DFT results

We ran GW (G0W0 from PBE) on CaF2 (space group Fm-3m) and found that its calculated band gap is 10.72 eV. When CaF2 (Fm-3m) is measured, the band gap is 11.8 eV. We ran PET-OMat-S (machine-learned potential) on NbTa2N3 (space group P-6m2) (remark: without LO-TO splitting) and found that its ω_max(Γ) is 552 cm-1. We ran HSE06@PBE on a freestanding sheet of PtS2 and found that its calculated band gap is 2.62 eV. When TiC (space group P63mc) is calculated with DFT (PBE) (remark: doubtful: it includes the strain energy of another functional's geometry), the ΔE_f is -0.48 eV per atom. As measured, TiC (NaCl type, Fm-3m) has a formation enthalpy of -0.959 eV/atom (298 K). We ran DFT (PBE) on GeSe (space group P63mc) (at 2 GPa) and found that its volume per atom is 27.6 A^3/atom. Measurements on GeSe (Pnma) at ambient pressure find a volume of 22.91 Å³/atom (diffraction). When delta-HfN is calculated with DFT (PBE), the N(E) within ~0.2 eV of E_F is 0.316 states/eV per atom, the average Fermi velocity is 10.55 10⁵ m/s, the elastic stiffness coefficient c12 is 109.0 GPa and the elastic stiffness coefficient c44 is 117.1 GPa. In experiments on it, the C12 is 119 GPa (295 K, neutron scattering) and the C44 is 150 GPa (295 K, neutron scattering). We ran PBE+U on SnFeAgO4 (space group Pmc21) and found that its ΔE_f is -1.50 eV per atom. We ran DFT (PBEsol) on α-Si3N4 (space group P31c) (+1% uniaxial strain along [1-100]) and found that its calculated minimum direct band gap is 4.510 eV. In experiments on unstrained Si3N4 (P31c), the optical gap is 5.6 eV (powder, diffuse reflectance edge). We ran DFT (PBEsol) on HfCoIr2Si4 (space group Pm) (-3% biaxial strain in the (001) plane) and found that its unit cell dimension a is 5.326 angstrom, its unit-cell edge length b is 3.562 angstrom, its cell length c is 5.950 angstrom, its mass per unit volume is 11.02 g/cm³, its avg. NN distance r_NN is 2.333 angstrom and its d_min(Co–first shell) is 2.171 angstrom. We ran r2SCAN+rVV10 on ScGe2SbTe5 (space group P3m1) (+1% uniaxial strain along [11-20]) and found that its calculated band gap is 0.33 eV. We ran DFT (PBE) on Ba2LaNbS6 (space group C2/m) and found that its hole eff. mass (directional harmonic avg.) is 1.436 m₀. We ran BLYP on B2 AuY and found that its N(E) within ~0.2 eV of E_F is 0.589 states/eV per atom and its average Fermi velocity is 6.164 10⁵ m/s. When ZnHg2SeTe2 (space group I-4m2) is calculated with SevenNet-l3i5 (machine-learned potential), the ΔE_f is -0.28 eV per atom. We ran rVV10 on WTe2 (space group Pa-3) and found that its volume per atom is 25.9 A^3/atom. When SnZnN2 (space group R-3m) (on the lattice of ZnGeN2) is calculated with DFT (PBEsol), the avg. NN distance r_NN is 2.117 angstrom and the Sn-site bond length averaged over the 6 nearest neighbours is 2.116 angstrom. We ran DFT (PBEsol) on Sr2TiNbO6 (space group P4/mmm) (-1.2% biaxial strain in the (110) plane) and found that its calculated band gap is 0.00 eV.